Calculated properties

DFT (r2SCAN) gives HfNb₃C₄ in Pm3̄m a total EPC strength λ of 0.934 and an electron mean free path λ (300 K) of 3.609 nm. DFT (PBEsol) predicts that WRu₂Zn in Fm3̄m has a total EPC strength λ of 0.149 and an electron mean free path λ (300 K) of 16.54 nm. DFT (r2SCAN) gives BaAgSn in Imm2 (remark: doubtful) a total EPC strength λ of 0.221 and an electron mean free path λ (300 K) of 19.46 nm. DFT (PBEsol) predicts that Cu₃Si in Pm3̄m has a total EPC strength λ of 0.270 and an electron mean free path λ (300 K) of 15.27 nm. DFT (r2SCAN) predicts that hexagonal TiB₂ has a total EPC strength λ of 0.119 and an electron mean free path λ (300 K) of 37.12 nm. DFT (r2SCAN) predicts that HfZrZn₂ in Fm3̄m has a total EPC strength λ of 0.102 and an electron mean free path λ (300 K) of 18.75 nm. DFT (r2SCAN) gives rock-salt TaC in Fm3̄m (remark: doubtful) a total EPC strength λ of 0.982 and an electron mean free path λ (300 K) of 3.607 nm. When it is measured, the electron–phonon coupling constant is 0.65 (rock salt, powder, by McMillan's formula, specific heat and Tc with McMillan formula). DFT (PBEsol) predicts that Ti₃NbIr₂ in Cmmm has a total EPC strength λ of 0.342 and an electron mean free path λ (300 K) of 10.59 nm.